[r²SCAN] Cs2MoCl6 in I4/mmm: crystal density = 3.41 g/cc, energy above the convex hull of competing phases = -56 meV atom⁻¹, atomisation energy per atom = 3.41 eV per atom
[diffusion Monte Carlo on cohesion (with LDA's fixed nodes)] KSbTeO6 in P-31c: DMC atomization energy per atom = 3.90 eV per atom
[r²SCAN] chalcopyrite ZnGeSb2: net magnetization = 0.0 μB/atom
[r²SCAN+rVV10] Rb2HgSnS4 in I-42m: volume per atom = 27 Å³/atom
[r²SCAN] NdTiGe in P4/nmm: B0 = 79 GPa
[r²SCAN] NaLa2OsO6 in P2_1/c: volume per atom = 13 Å³/atom [measured: volume 13.38 Å³/atom (294 K, diffraction)]
[GGA-PBEsol] BaN2 in C2/c: modulus of rigidity (G) = 28 GPa, modulus of elasticity in tension = 72 GPa
[r²SCAN] SrCu3Ga2 in Cmcm: modulus of rigidity (G) = 35 GPa, modulus of elasticity in tension = 91 GPa
[r²SCAN] La4BiTe3 in I4/mmm: modulus of rigidity (G) = 27 GPa, modulus of elasticity in tension = 70 GPa
[r²SCAN] Ca5Rh19P12 in P-62m: net magnetization = 0.0 μB/atom
[r²SCAN] Dy4HgS2 in Cmcm: modulus of rigidity (G) = 38 GPa, modulus of elasticity in tension = 98 GPa
[r²SCAN] Ca4Co2NiC5 in C2/m (remark: the magnetic order is undecided): maximum local magnetic moment = 0.63 Bohr magnetons, saturation magnetisation μ_0M_s = 0.05 T, magnitude of the spin polarisation of the Fermi-level density of states = 16 %, energetic preference for ferromagnetism over the lowest-lying alternative ordering = -3 meV per magnetic atom
[HSE] Cu2MgSiSeS3 in Cm: calculated E_gap = 2.7 eV
[r²SCAN] Sc4Ir7Ge6 in Im-3m: calculated E_gap = 0.0 eV
[r²SCAN+rVV10] CdGaSbTe in R3m, (01-18) surface plane: specific surface energy = 0.5 J/m2
[r²SCAN] FeNiSi in Pnma, (101) surface: workfunction = 4.5 eV
[HSE06 with spin-orbit coupling] Ca5Al2Sb6 in Pbam: offset of the lowest direct bandgap above the fundamental bandgap (HSE06 hybrid functional with spin–orbit interaction) = 0.00 eV, HSE06 band gap reduction due to spin-orbit coupling = 0.08 eV
[r²SCAN] Ca2NdFeO6 in Pc: formation energy = -2.7 eV per atom
[r²SCAN] ditantalum silicide in I4/mcm: volume per atom = 16 Å³/atom
[HSE] silicon pyrophosphate in P6_3/m: calculated E_gap = 8.3 eV
[r²SCAN+rVV10] stibnite-type BiSbSe3: crystal density = 6.73 g/cc, energy above the convex hull of competing phases = 5 meV atom⁻¹, atomisation energy per atom = 3.05 eV per atom
[r²SCAN+rVV10] AgCuZnGeTe4 in I-4: crystal density = 6.00 g/cc, energy above the convex hull of competing phases = 25 meV atom⁻¹, atomisation energy per atom = 3.06 eV per atom
[r²SCAN+rVV10] C4O2S4 in P2_1/c: calculated E_gap = 2.7 eV
[r²SCAN] magnesium scandium sulfide in Fd-3m, (310) surface plane: specific surface energy = 0.8 J/m2
[OFR2] L21 Fe2TiGa: maximum local magnetic moment = 0.62 Bohr magnetons, saturation magnetisation μ_0M_s = 0.21 T, magnitude of the spin polarisation of the Fermi-level density of states = 85 %, energetic preference for ferromagnetism over the lowest-lying alternative ordering = 26 meV per magnetic atom
[HSE] SbTeBr in P3m1: calculated E_gap = 1.3 eV
[HSE] CsDyCdSe3 in Cmcm (remark: 4f levels left out): calculated E_gap = 3.1 eV [measured: band gap 2.51 eV (single crystal, (001) face)]
[r²SCAN] BaBi2O4 in C2/m: O2 release energy = 4.55 eV per molecule, mass loss as O2 in the first decomposition step = 3.9 %
[HSE] KBiTe2 in R-3m: calculated direct band gap = 1.89 eV
[HSE] Ba2IrO5 in Pnma: calculated direct band gap = 2.06 eV
[r²SCAN] KPrSiS4 in P2_1: formation energy = -1.7 eV per atom
[r²SCAN] Al in Fm-3m: formation energy = 0.0 eV per atom